Calculated properties

Q: What does G0W0 from r2SCAN, plus r2SCAN's shift by spin-orbit coupling give for α-InCl [#198] (cell and ions relaxed in r2SCAN+rVV10)?
A: The computed min. direct gap is 3.23 eV.

Task: estimate the LDA result for β-KBH4.
Answer: computed min. direct gap 5.47 eV

Task: estimate the HSE06+D3 result for Mn2O3 [Pbca].
Answer: computed min. direct gap 2.26 eV
Measurements on Mn2O3 (ζ, perovskite, P-1) find a band gap of 0.45 eV (direct).

Task: estimate the r2SCANh result for CrF2 [P21/c].
Answer: computed min. direct gap 3.21 eV

Task: estimate the r2SCAN0 result for AlN.
Answer: computed min. direct gap 6.89 eV
In the lab, it shows a band gap of 6.2 eV (wurtzite, 298 K).

Task: estimate the DD-RSH-CAM with spin-orbit coupling result for InAlP2 [#122] (single point on the r2SCAN geometry).
Answer: computed min. direct gap 2.45 eV
Experiment gives Al0.5In0.5P (alloy, F-43m) a smallest direct gap of 2.61 eV (film, 6e+17 carriers per cm³, p-type cladding layer in laser structure, photoreflectance).

Q: What does evGW0 give for zinc-blende BP [#216] (single point on the r2SCAN geometry)?
A: The computed min. direct gap is 4.61 eV.
Experimentally, BP (F-43m) has a smallest direct gap of 4.25 eV (film, photo- and electroreflectance).

Q: What does HSEsol give for cubic spinel CdCr2O4?
A: The computed min. direct gap is 4.02 eV.

Q: What does rev-vdW-DF2 give for Hg3AsS4Cl [#186]?
A: The computed min. direct gap is 1.69 eV.

Task: estimate the HSE06 with spin-orbit coupling result for InSb2S4Cl [#12] (cell and ions relaxed in r2SCAN+rVV10).
Answer: computed min. direct gap 2.19 eV
In experiments on it, the band gap is 1.8 eV (UV-vis diffuse reflectance).

Task: estimate the PBE result for YPtSb [F-43m].
Answer: computed min. direct gap 0.09 eV
Measurements on it find a band gap of 0.16 eV (high-temperature resistivity).

Task: estimate the PBE0 result for Ba3V2O8 [R-3m] (on the r2SCAN structure).
Answer: computed min. direct gap 6.33 eV
Experimentally, it has an optical gap of 4.0 eV (rhombohedral, fundamental absorption boundary, optical absorption).

Task: estimate the vdW-DF-cx result for K3SmAs2S8 [#15] (remark: 4f levels left out).
Answer: computed min. direct gap 1.73 eV
When it is measured, the band gap is 2.2 eV (UV/vis/NIR spectroscopy).

Task: estimate the PBE0 result for Sr2ZnSn2OS6 [#113] (single point on the r2SCAN geometry).
Answer: computed min. direct gap 3.84 eV
When Sr2ZnSn2OS6 (P-421m) is measured, the band gap is 3.52 eV (tetragonal).

Q: What does CAM-B3LYP give for spinel ZnFe2O4 (at the r2SCAN+U geometry)?
A: The computed min. direct gap is 5.95 eV.
Experiment gives it a smallest direct gap of 2.33 eV (spinel, ceramic, optical, partially inverted spinel, diffuse reflectance).

Task: estimate the B3LYP result for Pb7O4(BO3)Br3 [C2/c] (on the r2SCAN structure) (remark: it relaxed far from the starting structure).
Answer: computed min. direct gap 3.32 eV

Task: estimate the CAM-B3LYP result for BaSn2S5 [#56] (cell and ions relaxed in r2SCAN+rVV10).
Answer: computed min. direct gap 5.16 eV

Task: estimate the r2SCAN0 result for rhombohedral LaAlO3 [#167].
Answer: computed min. direct gap 6.47 eV
Measurements on it find a band gap of 5.6 eV (perovskite).

Q: What does r2SCAN give for vacancy-ordered double perovskite Cs2TeI6?
A: The computed min. direct gap is 1.90 eV.

Q: What does SCAN give for KAg11V4O16 [#61]?
A: The computed min. direct gap is 1.12 eV.

Q: What does vdW-DF-cx give for BaSnS2 [P21/c]?
A: The computed min. direct gap is 1.81 eV.
When it is measured, the band gap is 2.4 eV (monoclinic).

Q: What does RPBE give for orthorhombic PdS2 (remark: it relaxed far from the starting structure)?
A: The computed min. direct gap is 1.58 eV.

Q: What does QSGW give for defect chalcopyrite ZnGa2Se4 (single point on the r2SCAN geometry)?
A: The computed min. direct gap is 3.35 eV.
Measurements on it find a band gap of 2.2 eV (defect chalcopyrite, 298 K, approximate).

Task: estimate the HSE06 result for α-Bi2O3 [#14].
Answer: computed min. direct gap 3.69 eV
As measured, Bi2O3 (β, tetragonal, P-421c) has a band gap of 2.58 eV.

Q: What does PBE+D3 give for Tl2Cu2SnS4 [#72] (remark: D3 may have made this false)?
A: The computed min. direct gap is 0.64 eV.

Task: estimate the PBE+D3 result for α-Cs3Sb2Cl9 [#150].
Answer: computed min. direct gap 2.37 eV
As measured, Cs3Sb2Cl9 (orthorhombic beta phase, Pnma) has an optical gap of 2.86 eV (UV-vis absorption).

Task: estimate the G0W0 from r2SCAN result for K3B6O10Cl [#160] (single point on the r2SCAN geometry).
Answer: computed min. direct gap 9.01 eV

Task: estimate the r2SCANh result for PrLuSe3 [#63] (cell and ions relaxed in r2SCAN+rVV10) (remark: 4f levels left out).
Answer: computed min. direct gap 1.69 eV

Task: estimate the PBE0 result for spinel ZnCr2O4.
Answer: computed min. direct gap 5.37 eV

Task: estimate the DD-RSH-CAM result for NdN [#225] (single point on the r2SCAN geometry) (remark: 4f levels left out).
Answer: computed min. direct gap 0.44 eV

Q: What does r2SCAN0 give for ThOTe [P4/nmm] (on the r2SCAN structure) (remark: it relaxed far from the starting structure)?
A: The computed min. direct gap is 2.35 eV.
Experiment gives it an optical gap of 1.45 eV (at an unstated temperature, by optical absorption, on a single crystal).

Q: What does GLLB-SC give for scheelite-type BaMoO4 [I41/a] (on the r2SCAN structure)?
A: The computed min. direct gap is 6.44 eV.
When it is measured, the optical gap is 4.5 eV (scheelite, powder, ball-milled 5 h at 500 rpm, crystallite size 24 nm, UV-Vis absorption).